Simulation summary

formula; symmetry; system; experiment; functional; remark; calculated band gap [eV]
magnesite (MgCO3); No. 167; at 15 GPa; -; DD-r²SCANH; -; 9.5
W2Se3Te; P3m1; +1.5% biaxial strain in the (0001) plane; -; GLLB-SC; -; 0.9
Sr2TeCl2; No. 164; -; -; GGA-PBEsol; -; 2.9
In4BiSb3S12; No. 6; -; -; PBEsol+D3; -; 1.3
ordered Ga0.5Al0.5Sb; No. 156; +2% uniaxial strain along [0001]; -; HSE; -; 0.8
Mg3GaC; No. 221; -; -; GGA-PBEsol; -; 0.0
KRbZnSe2; No. 46; -; -; HSE; -; 3.1
BaPdO3; No. 186; -; -; evGW0@r²SCAN; -; 3.6
KNaAu2S2; No. 38; -; -; vdW-DF; -; 2.0
HfNbCu; No. 129; on the lattice of HfMoCu; -; HSE12; -; 0.0
AlB4N3P2; No. 160; -3% biaxial strain in the (0001) plane, other dimensions held; -; r²SCAN; doubtful: the gap is so narrow that the bands may be crossed or inverted; 0.0
SrGeAs2O8; C2/m; -; -; DSH; -; 7.1
AgPdIn2Bi2; No. 22; -; -; HSE; -; 0.0
YScO3; No. 11; -; YScO3 (phase not stated): band gap = 5.8 eV (film, co-sputtered on Ge); HSE; -; 5.7
ScAuCu; P4/mmm; -; -; GGA-PBEsol; -; 0.0
In2HfCl2Br4; No. 12; -; -; DFT-LDA; -; 2.1
Na2TiCrTe4; No. 10; -; -; r²SCAN; -; 0.0
C15 TaV2; Fd-3m; -; band gap = 0 eV (C-15, a metal, no gap); r²SCAN+D3(BJ)-ATM; -; 0.0
Zr2Co; No. 140; -; band gap = 0 eV (a metal, no gap); HSE03; -; 0.0
Ba2Nb2O7; No. 12; -; -; DFT-LDA; -; 4.2
BaSr5Si2O10; No. 42; -; -; HISS+SOC; -; 6.1
TlInSeCl6; No. 82; -1.6% uniaxial strain along [001]; -; DD-RSH-CAM; -; 3.5
tetragonal SrHfO3; I4/mcm; -; SrHfO3 (cubic perovskite, Pm-3m): band gap = 6.1 eV; HSE; -; 5.7
TiSiO4; I-4; +1.5% biaxial strain in the (001) plane; -; GW (G₀W₀@HSE06); -; 7.7